crystal, space group, case, functional, remark, result, measured
Mg2In2O5, No. 194, "biaxial ε_∥ = +2%, (11-20) plane", PET-MAD-S 1.6 (machine-learned potential), -, atomic volume 13 Å³/atom, -
Sn8S7Se, No. 42, -, LDA, doubtful: it includes the strain energy of another functional's geometry, formation energy -0.5 eV/atom, -
TiMoN2, No. 187, -, PET-OMAD-S (machine-learned potential), -, formation energy -1.1 eV/atom, -
Sr2ZrPbO6, No. 87, -, PBE, -, atomic volume 15 Å³/atom, -
Ti2VCN2, No. 5, atomic ordering with Imm2 symmetry, GFN1-xTB (tight binding), -, energy relative to the Immm ordering 36.26 meV per atom, -
GeSb2STe3, -, sheet, LDA, doubtful, ionization potential (IP) 4.6 eV, -
Ga3Al3As5Sb, No. 156, "biaxial ε_∥ = +1%, (0001) plane", HSE06, -, calculated energy band gap 0.6 eV, -
ZrGe2, Cmcm, +1.2% uniaxial strain along [100], PBEsol, -, a-axis length 3.838 Å; b-axis lattice constant 14.82 Å; length of lattice vector c 3.757 Å; ρ 7.348 g cm⁻³; avg. NN distance r_NN 2.682 Å; shortest Zr nearest-neighbour distance 2.763 Å, "ZrGe2 (Cmcm): a = 3.789, b = 14.975, c = 3.761 Å (cell quoted from the structure determination in Acta Cryst. 10, on the paper's own axes)"
Cr5FeSe3Te3, No. 156, -, PBE, -, density of states N(E) averaged over approximately E_F ± 0.4 eV 0.706 states/eV per atom; spin polarization near the Fermi level 25.33 %; largest on-site spin moment 3.033 μ_B, -
Cs3CdCl5, No. 140, -, PBEsol, -, calculated energy band gap 3.6 eV, -
CuZnSn2O6, No. 146, at p = 4 GPa, PBE, -, a-axis length 5.330 Å; length of lattice vector c 14.03 Å; ρ 6.671 g cm⁻³; avg. NN distance r_NN 2.045 Å; shortest Sn nearest-neighbour distance 2.050 Å; longest Sn–neighbour distance in the first coordination sphere 2.151 Å, -
beta-Sn3N4, -, -, LDA, -, C33 270.4 GPa; C44 34.31 GPa, -
CoCu, C2/m, R-3m order, PET-OMat-S (machine-learned potential), -, energy relative to the Cm ordering 13.66 meV per atom, -
Hf3SiO8, No. 10, -, WC, -, calculated energy band gap 2.9 eV, -
CoCu2Al6, No. 164, -, r²SCAN, doubtful: it includes the strain energy of another functional's geometry, formation energy -0.2 eV/atom, -
Pt3NiGeSi3, No. 6, -, PET-OMat-S (machine-learned potential), -, formation energy -0.6 eV/atom, -
PdAu4Cu3Sn4, No. 12, -, RPBE, doubtful: it includes the strain energy of another functional's geometry, formation energy -0.1 eV/atom, -
Zn2SSe, No. 115, -, PBEsol, -, bulk modulus K 72 GPa, -
MgCd2ZnTe4, Pm, at 1.5 GPa, r²SCAN, -, calculated minimum direct band gap 1.590 eV, -
Mo2S3Se, P3m1, +1.5% biaxial strain in the (0001) plane, PBE+D3(BJ), -, hole effective mass (harmonic mean over directions) 0.691 m_0; strain energy per atom 6.060 meV per atom; average in-plane stress (tensile positive) 3.760 GPa, -
CaSrZr2O6, No. 65, -, r²SCAN, -, atomic volume 14 Å³/atom, -
LiPbTiH6, No. 216, -, PBEsol, -, density of states N(E) averaged over approximately E_F ± 0.2 eV 0.417 states/eV per atom; spin polarization near the Fermi level 50.20 %; largest on-site spin moment 0.289 μ_B, -
HfMn6Sn6, No. 191, -, PBEsol, -, formation energy -0.1 eV/atom, -
perovskite RbMnF3, No. 221, "+2% biaxial strain in (001), no Poisson relaxation", PBEsol, -, largest on-site spin moment 4.113 μ_B; strain energy per atom 5.252 meV per atom; average in-plane stress (tensile positive) 2.822 GPa, -